crystal, space group, system, method, remark, result, experiment
SnSe, P21/m, "two-dimensional crystal, 4-layer", rVV10, "doubtful: the cells may differ in a second way, such as a distortion that only some of them made, so their differences needn't come from the stated change", calculated smallest direct gap 0.775 eV, "bulk SnSe (orthorhombic layered, Pnma): smallest direct gap 1.06 eV (single crystal, 300 K, spectroscopic ellipsometry)"
orthorhombic CuGeO3, Pmma, "P substituting for O (3-fold site), 1 in 24", optB88-vdW, not the ground state; doubtful, net spin moment of the cell 3 μB, -
Bi4In2Ba3, C2/m, -, PET-OMAD-S (machine-learned potential), without LO-TO splitting, highest zone-center phonon frequency 125 cm⁻¹, -
ordered PbSe0.5Te0.5, P2/m, "(110) surface plane, slab thickness = 11.5 Å", revTPSS, -, ionization potential 4.70 eV, -
AlRu3IrTa3, I4mm, -, r²SCAN, -, formation energy -0.57 eV per atom, -
Sc3Si5, P31m, "neutral silicon antisite on the scandium site, periodic cell with 24 atoms", TM, "doubtful: the average over energy may be far from the value at the Fermi level itself, and can even change the other way", density of states within about 0.4 eV of the Fermi level 0.355 states/eV per atom, -
Rh7Al, Fm-3m, "Cu substituting for Rh (next to 2 Al and 10 Rh), 1 in 28", HSE06, doubtful, substitution energy 0.49 eV, -
SnSr2O4, Cmce, -, PBEsol, -, calculated smallest direct gap 3.159 eV, "optical gap 4.6 eV (roughly, at an unstated temperature, by optical absorption)"